First-principles data

With PBE+D3(BJ), we obtain for MoSSe [P-3m1] (-1.5% biaxial strain in the (0001) plane) a volume of 18.0 Å³ per atom.

With PET-OMat-S (machine-learned potential), we obtain for orthorhombic Ge5Sn [Imm2] a volume of 25.9 Å³ per atom.

With PBEsol, we obtain for Ti4CoAlN2 [P-6m2] (+1.5% uniaxial strain along [0001]) a volume of 12.2 Å³ per atom.

Calculations on tetragonal ordered Hf0.25Zr0.75O2 [P-4m2] with r2SCAN+rVV10 yield a volume of 11.1 Å³ per atom.

Experiment gives HfO2 (P21/c) a volume of 11.53 Å³/atom (diffraction). With SevenNet-l3i5+D3(BJ) (machine-learned potential), we obtain for trigonal HfO2 [P3121] (remark: doubtful) a volume of 24.8 Å³ per atom.

With PBEsol, we obtain for hexagonal N3TaTiW [P-62c] a volume of 10.5 Å³ per atom.

Calculations on cubic Ag3AuMg4 [Im-3m] with r2SCAN yield a volume of 17.8 Å³ per atom.

With MACE-MPA-0+D3(BJ) (machine-learned potential), we obtain for orthorhombic CO4Si [Cmmm] (under 10 GPa) (remark: doubtful: it relaxed to a cell whose proportions differ from the given one's by over 8%) a volume of 7.5 Å³ per atom.

With PET-OMat-S (machine-learned potential), we obtain for trigonal CrHfSb2 [P-3m1] (ε_biax = +2% in the (0001) plane) a volume of 23.2 Å³ per atom.

With PET-OMat-S (machine-learned potential), we obtain for monoclinic Fe3Mn [C2/m] (under 2 GPa) a volume of 10.3 Å³ per atom.

Experimentally, unstrained SSn (Pnma) has a volume of 24.31 Å³/atom (diffraction). Calculations on TlI-type SSn (uniaxial strain ε = +1.2% along [001]) with rev-vdW-DF2 yield a volume of 24.2 Å³ per atom.

With GFN1-xTB (tight binding), we obtain for Sn3Ge6Si [R3m] a volume of 26.4 Å³ per atom.